First-principles data

a TiNbRu$_2$(110) slab (P4/mmm) (4.3 Å film) was studied in PBEsol, where its work function φ equals 4.41 eV.
Within PBEsol, CoPdAs (Pnma) (remark: doubtful: it includes the strain energy of another functional's geometry) is found to have a heat of formation of -0.35 eV atom⁻¹.
Within LDA, Zn$_2$SSe (P3m1) (under +1% of biaxial strain in the (0001) plane) is found to have a computed max. energy gap near E$_F$ of 1.129 eV and a computed electronic gap between occupied and empty levels of 1.129 eV.
Within HSE06, a thin (11-20)-oriented layer of GaSb (about 8 Å thick, with As for the outermost Sb) is found to have a computed bandgap energy of 1.76 eV.
a LaSbTe(101) slab (P4/nmm) (7.9 Å film) was studied in PBEsol, where its surface energy per unit area equals 0.69 J/m².
Within RPBE, a Mg$_2$CdZnS$_4$(11-20) slab (P3m1) (6.0 Å film) is found to have a computed minimum vertical band gap of 2.913 eV.
A neutral $\mathrm{V_{Al}}$ center in TiRhCoAl (P4mm) (32-atom cell) was studied in PBEsol, where its average nearest-neighbor outward relaxation at the defect site equals -0.007 Å and its largest displacement magnitude among host-lattice atoms equals 0.213 Å.
Within SCAN, InGaAs$_2$ (P1) is found to have a computed electronic gap between occupied and empty levels of 0.138 eV.
Within MS2, HfSn$_4$S$_{10}$ (P-3m1) is found to have a computed max. energy gap near E$_F$ of 1.326 eV and a computed electronic gap between occupied and empty levels of 1.326 eV.
Within HSE06, a TaAs$_2$(110) slab (C2/m) (9.5 Å film) is found to have a computed bandgap energy of 0.00 eV.
RhAg3 (Cmmm) was studied in PBEsol, where its density equals 11.27 g cm⁻³, its average distance from each atom to its closest neighbor equals 2.758 Å, its cell parameter a equals 5.697 Å, its cell length b equals 7.999 Å, its lattice constant c equals 2.758 Å and its Ag–neighbour distance averaged over the 12 closest atoms equals 2.812 Å.
Within PBEsol, a TlBiTe$_2$(11-20) slab (R-3m) (4.5 Å film) is found to have an average distance from each atom to its closest neighbor of 2.974 Å, a film thickness (nucleus to nucleus) of 2.288 Å and a separation of the closest pair of atoms of 2.877 Å.
Within PBEsol, a neutral Ni vacancy in TiNiSi4 (R-3m) (24-atom cell) is found to have an average nearest-neighbor outward relaxation at the defect site of -0.058 Å and a largest displacement magnitude among host-lattice atoms of 0.214 Å.
Cd$_6$S$_3$SeTe$_2$ (P3m1) was studied in PBE+D3(BJ), where its computed electronic gap between occupied and empty levels equals 0.067 eV.
Ga$_4$As$_3$P (P-43m) was studied in PET-MAD-S 1.6 (machine-learned potential), where its mean atomic volume equals 22.2 Å3/atom.
Within PBE, a $\mathrm{S_{Cl}}$ center (site 2 of 3) in Li$_5$AgCl$_6$ (P-3m1) (1 in 24) is found to have a total spin moment per cell of 1 μB and a largest local spin magnetic moment μ$_{spin}$ of 0.306 μB.
Within PBEsol, a neutral $\mathrm{v_{Co}}$ center in Heusler VCo$_2$Al (32-atom cell, from the pure elements) is found to have a formation energy E$_f$ of 1.35 eV.
A neutral $\mathrm{V_{W}}$ center in WMoGe$_2$Si$_2$ (Cmmm) (36-atom cell, from the pure elements) was studied in PET-MAD-S 1.6 (machine-learned potential), where its formation energy E$_f$ equals 2.63 eV.
Within PBEsol, a WMo$_3$N$_4$(11-20) slab (P-6m2) (7.1 Å film) is found to have a surface energy per unit area of 2.76 J/m².
Within PBE, a RuRhAl$_2$(110) slab (P4/mmm) (10.5 Å film) is found to have a computed bandgap energy of 0.00 eV.
A nanosheet of W$_2$Se$_3$Te (C2/m) (1 layer) was studied in vdW-DF-cx (remark: doubtful), where its ionisation energy equals 5.37 eV.
Ti$_2$HfCN$_2$ (P-3m1) was studied in PBE, where its DOS within ~0.4 eV of E$_F$ equals 0.315 states/eV per atom.
clinopyroxene CaCoSi$_2$O$_6$ was studied in PET-OMat-S (machine-learned potential), where its mean atomic volume equals 11.5 Å3/atom. When it is measured, the volume is 11.09 Å³/atom (diffraction).
A sheet of Sc4SeS5 was studied in PBE (remark: doubtful), where its ionisation energy equals 6.50 eV.